DFT (PBEsol) run on In2GaN3 (P3m1) finished: cell length a = 3.405 angstrom, c lattice constant = 8.398 angstrom, mass per unit volume = 6.722 g/cc, mean nearest-neighbor separation = 2.044 angstrom, shortest nearest-neighbor distance = 1.926 angstrom
DFT (PBE) run on MnFePtNi (Pmm2), cobalt replacing platinum, 1 in 8 (remark: doubtful) finished: cell length a = 2.712 angstrom, unit-cell parameter b = 3.571 angstrom, c lattice constant = 5.375 angstrom, average of the 12 shortest interatomic distances from the doping site = 2.608 angstrom, change in average atomic volume = -1.402 %
r2SCAN meta-GGA run on Si7Ge (P-43m), Sb substituting for Ge, 1 in 4 finished: cell length a = 5.486 angstrom, average of the 4 shortest interatomic distances from the doping site = 2.572 angstrom, change in average atomic volume = 1.175 %
DFT (PBEsol) run on GeSiN2O (Cm) finished: cell length a = 5.637 angstrom, unit-cell parameter b = 9.111 angstrom, c lattice constant = 4.994 angstrom, mass per unit volume = 3.748 g/cc, mean nearest-neighbor separation = 1.712 angstrom, conventional-cell β = 90.50 degrees
DFT (PBEsol) run on HfZrN2Cl2, tellurium replacing chlorine (next to 3 Hf and 3 N) in a sheet, 1 in 8 finished: cell length a = 3.572 angstrom, thickness between the outermost atoms = 6.676 angstrom, average of the 6 shortest interatomic distances from the doping site = 3.242 angstrom, change in the in-plane area per atom = 0.131 %
r2SCAN meta-GGA run on yttrium orthotantalate (I-4m2) finished: cell length a = 3.994 angstrom, c lattice constant = 11.10 angstrom
rVV10 run on Ge3Sc6Sb6As2Te19 (P31m), far pair finished: cell length a = 7.359 angstrom, c lattice constant = 23.63 angstrom, minimum As–As separation = 6.960 angstrom
DFT (PBE) run on enargite Cu3AsS4, phosphorus replacing arsenic, 1 in 4 finished: cell length a = 7.442 angstrom, unit-cell parameter b = 6.467 angstrom, c lattice constant = 6.177 angstrom, average of the 4 shortest interatomic distances from the doping site = 2.127 angstrom, change in average atomic volume = -1.399 %
DFT (PBEsol) run on titanium monoaluminide (Pmmm) finished: cell length a = 3.037 angstrom, unit-cell parameter b = 3.770 angstrom, c lattice constant = 8.533 angstrom
DFT-LDA run on ScCu2InO4 (P-3m1), N substituting for O (site 2 of 2), 25% N finished: cell length a = 3.219 angstrom, c lattice constant = 11.41 angstrom, d_avg (doped site to nearest atom) = 1.747 angstrom, change in average atomic volume = 0.445 %
r2SCAN meta-GGA run on Hf4ZrN5 (I4/mmm) finished: cell length a = 3.198 angstrom, c lattice constant = 22.68 angstrom
DFT (PBEsol) run on TiCrN2 (P4/mmm), molybdenum replacing chromium, 12.5% Mo finished: cell length a = 2.944 angstrom, c lattice constant = 4.154 angstrom, average of the 6 shortest interatomic distances from the doping site = 2.139 angstrom, change in average atomic volume = 0.765 %
DFT (PBE) run on scandium orthoaluminate (C2/m) finished: cell length a = 11.04 angstrom, unit-cell parameter b = 3.023 angstrom, c lattice constant = 6.636 angstrom, mass per unit volume = 3.733 g/cc, mean nearest-neighbor separation = 1.928 angstrom, conventional-cell β = 105.4 degrees; vs observed: ScAlO3 (perovskite, Pnma): density = 4.28 g/cm³
DFT (PBEsol) run on HfPdAl (F-43m) finished: cell length a = 6.138 angstrom
r2SCAN meta-GGA run on C15 YIr2, zirconium replacing yttrium, 1 in 8 finished: cell length a = 7.529 angstrom, average of the 16 shortest interatomic distances from the doping site = 3.125 angstrom, change in average atomic volume = -0.767 %
DFT (PBE) run on rock-salt lead sulphide, phosphorus replacing sulfur, 1 in 16 finished: cell length a = 5.994 angstrom, average of the 6 shortest interatomic distances from the doping site = 2.939 angstrom, change in average atomic volume = -0.757 %
DFT (PBE) run on BaCuGaP2 (I-4m2) finished: cell length a = 3.956 angstrom, c lattice constant = 13.24 angstrom, mass per unit volume = 5.330 g/cc, mean nearest-neighbor separation = 2.638 angstrom, shortest nearest-neighbor distance = 2.459 angstrom
DFT (PBEsol) run on Cr2VAs2I2 (C2/m) finished: cell length a = 13.46 angstrom, unit-cell parameter b = 3.801 angstrom, c lattice constant = 6.778 angstrom, mass per unit volume = 5.919 g/cc, mean nearest-neighbor separation = 2.546 angstrom, conventional-cell β = 115.4 degrees
rev-vdW-DF2 run on FeI2 (P-3m1), In substituting for Fe, 1 in 8 finished: cell length a = 4.022 angstrom, c lattice constant = 6.633 angstrom, average of the 6 shortest interatomic distances from the doping site = 2.940 angstrom, change in average atomic volume = 3.222 %
DFT (PBEsol) run on alpha-tungsten diphosphide finished: cell length a = 8.462 angstrom, unit-cell parameter b = 3.150 angstrom, c lattice constant = 7.450 angstrom, mass per unit volume = 9.420 g/cc, mean nearest-neighbor separation = 2.379 angstrom, conventional-cell β = 119.2 degrees; vs observed: a = 8.49, b = 3.162, c = 7.456 Å (alpha, monoclinic OsGe2-type, single crystal, single-crystal X-ray diffraction, on the paper's own axes), density = 9.3 g/cm³ (α)
DFT (PBE) run on hafnium zirconate (Pban) finished: cell length a = 5.100 angstrom, unit-cell parameter b = 5.254 angstrom, c lattice constant = 5.099 angstrom, mass per unit volume = 8.111 g/cc, mean nearest-neighbor separation = 2.062 angstrom
DFT (PBEsol) run on Ge5SiN8 (R-3m), boron replacing germanium (4-fold site), 1 in 10 finished: cell length a = 5.691 angstrom, c lattice constant = 13.97 angstrom, average of the 4 shortest interatomic distances from the doping site = 1.723 angstrom, change in average atomic volume = -3.403 %
DFT (PBE) run on In3P2As (I-4m2) finished: cell length a = 4.270 angstrom, c lattice constant = 18.08 angstrom, mass per unit volume = 4.850 g/cc, mean nearest-neighbor separation = 2.603 angstrom, shortest nearest-neighbor distance = 2.592 angstrom
DFT (PBE) run on zinc-blende CdTe (F-43m), P substituting for Te, 1 in 16 finished: cell length a = 6.545 angstrom, average of the 4 shortest interatomic distances from the doping site = 2.529 angstrom, change in average atomic volume = -2.231 %